Calculated properties

[GGA-PBEsol] ordered Ge1.5Si1.5N4 in #6, under uniaxial strain of -1.5% in the [010] direction: lattice constant a = 7.840 Å, lattice constant b = 2.948 Å, lattice constant c = 7.865 Å, density = 4.357 g/cm³, mean distance to the nearest neighbour = 1.758 Å, shortest distance from Si to its first shell of neighbours = 1.723 Å
[GGA-PBEsol] Na2CuF4 in #14: lattice constant a = 3.302 Å, lattice constant b = 9.216 Å, lattice constant c = 5.631 Å, density = 3.600 g/cm³, mean distance to the nearest neighbour = 2.017 Å, β of the conventional cell = 92.81 ° [lab value: a = 3.267 Å (single crystal, single-crystal X-ray diffraction, on the paper's own axes)]
[GGA-PBEsol] HgSnN2 in R3m, -2.4% uniaxial strain along [11-20]: lattice constant a = 3.585 Å, lattice constant c = 17.75 Å, density = 8.930 g/cm³, mean distance to the nearest neighbour = 2.097 Å, shortest distance from N to its first shell of neighbours = 2.018 Å, longest distance from N to its first shell of neighbours = 2.360 Å
[GGA-PBEsol] ordered LiCl0.75Br0.25 in #12, biaxial ε∥ = +1.5%, (001) plane: lattice constant a = 12.25 Å, lattice constant b = 3.699 Å, lattice constant c = 6.270 Å, density = 2.544 g/cm³, mean distance to the nearest neighbour = 2.524 Å, shortest distance from Br to its first shell of neighbours = 2.624 Å
[GGA-PBE] SrFe3Sn6 in Cmcm: lattice constant a = 7.742 Å, lattice constant b = 26.23 Å, lattice constant c = 4.359 Å
[GGA-PBE] Mn2PBr in Cm, -2% uniaxial strain along [100]: lattice constant a = 6.657 Å, lattice constant b = 3.653 Å, lattice constant c = 6.504 Å, density = 4.649 g/cm³, mean distance to the nearest neighbour = 2.387 Å, shortest distance from P to its first shell of neighbours = 2.313 Å
[PBE+D3(BJ)] Se in #152, biaxial ε∥ = -2.4%, (0001) plane: lattice constant a = 3.945 Å, lattice constant c = 5.206 Å, density = 5.607 g/cm³, mean distance to the nearest neighbour = 2.458 Å, shortest distance from Se to its first shell of neighbours = 2.458 Å, longest distance from Se to its first shell of neighbours = 2.458 Å [lab value: unstrained Se (gray (metallic), hexagonal, P3121): density = 4.81 g/cm³ (293 K); unstrained Se (hexagonal (gray, γ), P3121): a = 4.35, c = 4.96 Å (291 K)]
[r²SCAN] rhombohedral BiFeO3 in R3c, +1.5% biaxial strain in the (0001) plane: lattice constant a = 5.658 Å, lattice constant c = 13.71 Å, density = 8.199 g/cm³, mean distance to the nearest neighbour = 2.021 Å, shortest distance from Bi to its first shell of neighbours = 2.275 Å, longest distance from Bi to its first shell of neighbours = 2.540 Å [lab value: unstrained BiFeO3 (rhombohedral R3c): density = 8.33 g/cm³ (powder, X-ray density, XRD Rietveld); unstrained BiFeO3 (rhombohedral perovskite, R3c): a = 5.581, c = 13.876 Å (powder, calcined at 800 C, multiphase sample, XRD Rietveld)]
[r²SCAN] ordered Hf0.5Ti0.5STe0.25Se0.75, free-standing 2D crystal, -0.75% uniaxial strain along the shortest lattice vector: lattice constant a = 7.208 Å, lattice constant b = 12.59 Å, mean distance to the nearest neighbour = 2.513 Å, height between the outermost atoms = 3.407 Å, shortest distance from Ti to its first shell of neighbours = 2.436 Å, longest distance from Ti to its first shell of neighbours = 2.809 Å
[GGA-PBE] Sc6InN7 in Immm: lattice constant a = 3.220 Å, lattice constant b = 4.547 Å, lattice constant c = 22.48 Å, density = 4.870 g/cm³, mean distance to the nearest neighbour = 2.247 Å, shortest distance from In to its first shell of neighbours = 2.273 Å
[GGA-PBEsol] MnP-type NiSi, biaxial ε∥ = -2%, (010) plane: lattice constant a = 4.980 Å, lattice constant b = 3.456 Å, lattice constant c = 5.396 Å, density = 6.206 g/cm³, mean distance to the nearest neighbour = 2.257 Å, shortest distance from Ni to its first shell of neighbours = 2.257 Å [lab value: NiSi (Pnma): a = 5.182, b = 3.334, c = 5.619 Å (powder X-ray diffraction, on the paper's own axes); unstrained NiSi (orthorhombic, Pnma): density = 5.92 g/cm³ (theoretical density)]
[GGA-PBEsol] InCuO in #39: lattice constant a = 10.47 Å, lattice constant b = 6.290 Å, lattice constant c = 6.012 Å, density = 6.522 g/cm³, mean distance to the nearest neighbour = 1.987 Å, shortest distance from In to its first shell of neighbours = 2.102 Å